First-principles data

| Formula | Symmetry | System | Theory | Lowest direct QP gap from one-shot GW starting from HSE06 [eV] | Excess of the smallest direct quasiparticle bandgap over the fundamental one in one-shot GW from HSE06 [eV] | measured |
|---|---|---|---|---|---|---|
| chalcopyrite ZnGeP2 | I-42d | - | G0W0 from HSE06 | 2.24 | 0.10 | smallest direct gap 2.37 eV (chalcopyrite, 300 K, A transition, pseudodirect material) |
| orthorhombic Ge3Se4 | P212121 | start: HSE06 | G0W0 from HSE06 | 2.37 | 0.14 | - |
| α-Hg3S2Cl2 | - | - | G0W0 from HSE06 | 3.90 | 0.00 | optical gap 3.2 eV |
| orthorhombic Cd3Se2S | Cmc21 | start: HSE06 | G0W0 from HSE06 | 2.28 | 0.00 | - |
| gamma-In2Se3 | P61 | - | G0W0 from HSE06 | 2.42 | 0.00 | band gap 1.81 eV (γ) |
| orthorhombic Y3GaO6 | Cmc21 | - | G0W0 from HSE06 | 6.61 | 0.16 | band gap 5.49 eV (powder, UV-visible absorption) |